Computed values

In the lab, PdSi (Pnma) shows a volume of 14.51 Å³/atom (diffraction). Within MACE-MPA-0 (machine-learned potential), palladium monosilicide [P213] is found to have a volume per atom of 14.2 A^3/atom.

Within r²SCAN, a (11-20) slab of NiZnSe2 [R-3m] (t_film = 7.2 Å) is found to have an average DOS within approximately ±0.2 eV of the Fermi level of 0.725 states/eV per atom.

Within optB88-vdW, tellurium substituting for iodine (site 1 of 5) in Pb3BrI5 [P3m1] (substituted fraction x = 1/20) (remark: doubtful: it includes the strain energy of another functional's geometry) is found to have a substitution energy E_sub of 2.12 eV.

A neutral copper antisite on the sulfur site (site 1 of 3) in copper(I) tetrathiophosphate [Pmn21] (32 atoms per supercell, pure elements as reference) was studied in GGA-PBE, where its E_f equals 2.65 eV.

A (0001) slab of Fe3Ni2 [R-3m] (t_film = 12.1 Å) was studied in PET-OMat-S (machine-learned potential), where its surface energy per unit area equals 2.22 J/m².

Within r²SCAN, a (001) slab of rock-salt calcium monotelluride (t_film = 9.4 Å) (remark: doubtful: it includes the strain energy of another functional's geometry) is found to have a surface energy per unit area of 0.34 J/m².

Within GGA-PBE, ordered Mg0.8Zn0.2O [R-3m] is found to have a calculated energy gap of 3.23 eV.

ordered Sn0.2Si0.7Ge0.1 [Cm] was studied in DFT-LDA, where its hole effective mass (harmonic mean over directions) equals 0.163 m0.

Within GGA-PBEsol, a (11-20) slab of GaBSb2 [P3m1] (t_film = 7.9 Å) is found to have an ionization potential (IP) of 4.60 eV.

TaMoS4 [P-6m2] was studied in PBE+D3(BJ), where its elastic constant C33 equals 66.50 GPa and its elastic constant C44 equals 13.40 GPa.

Within SevenNet-0 (machine-learned potential), Li2F [P-3m1] is found to have a volume per atom of 12.9 A^3/atom.

SnTiSiO6 [P1] was studied in GGA-PBEsol (remark: doubtful: it includes the strain energy of another functional's geometry), where its formation energy equals -2.38 eV per atom.

Within GGA-PBEsol, Zr3Ga2 [P4/mbm] is found to have an average DOS within approximately ±0.4 eV of the Fermi level of 1.045 states/eV per atom.

Within SevenNet-0 (machine-learned potential), the (11-20) surface of AlNb2 [P63/mmc] (7.0 Å film) is found to have a surface energy per unit area of 2.09 J/m².

A (11-20) slab of CsLaNF [R3m] (t_film = 5.8 Å) was studied in PBE0@PBE, where its calculated smallest direct gap equals 2.095 eV.

A (10-10) slab of Mg3SSe2 [P-3m1] (t_film = 13.1 Å) was studied in LAK (remark: doubtful: it includes the strain energy of another functional's geometry), where its surface energy per unit area equals 1.01 J/m².

Within WC, a (100) slab of Ru2CoCuAl2 [Cmmm] (t_film = 6.2 Å) (remark: doubtful: it includes the strain energy of another functional's geometry) is found to have a surface energy per unit area of 2.59 J/m².

A free-standing 2D crystal of orthorhombic germanium(II) sulfide [Pnma] (layer number N = 1) was studied in rev-vdW-DF2, where its cleavage energy E_cl equals 0.51 J/m².

As measured, ZrO2 (phase not stated) has an electron affinity of 2.5 eV. Within GGA-PBEsol, a (100) slab of t-zirconium(IV) oxide (t_film = 7.2 Å) is found to have an electron affinity (EA) of 2.45 eV.

ScIn3O6 [R3] was studied in GGA-PBEsol, where its G_VRH equals 66.45 GPa, its modulus of elasticity (Hill average) equals 176.5 GPa, its elastic constant C11 equals 287.4 GPa, its elastic constant C12 equals 152.1 GPa, its elastic constant C13 equals 117.0 GPa and its elastic constant C33 equals 219.2 GPa.

When GaSb (F-43m) is measured, the electron affinity is 4.06 eV (approximate value). Within HSE06@PBE, a (10-10) slab of 2H-gallium(III) antimonide (t_film = 7.5 Å) is found to have an electron affinity (EA) of 3.73 eV.

Within GGA-PBEsol, a (110) slab of fluorite-type cobalt disilicide [Fm-3m] (t_film = 9.4 Å) is found to have a surface energy per unit area of 2.00 J/m².

Within r²SCAN, a neutral oxygen monovacancy (site 1 of 6) in MgCd2Zn3O6 [Cm] (36 atoms per supercell, pure elements as reference) is found to have an E_f of 2.59 eV.

Within HSE06@PBE, a (010) slab of magnesium silicon arsenide [Pna21] (t_film = 4.2 Å) is found to have an electron affinity (EA) of 3.90 eV.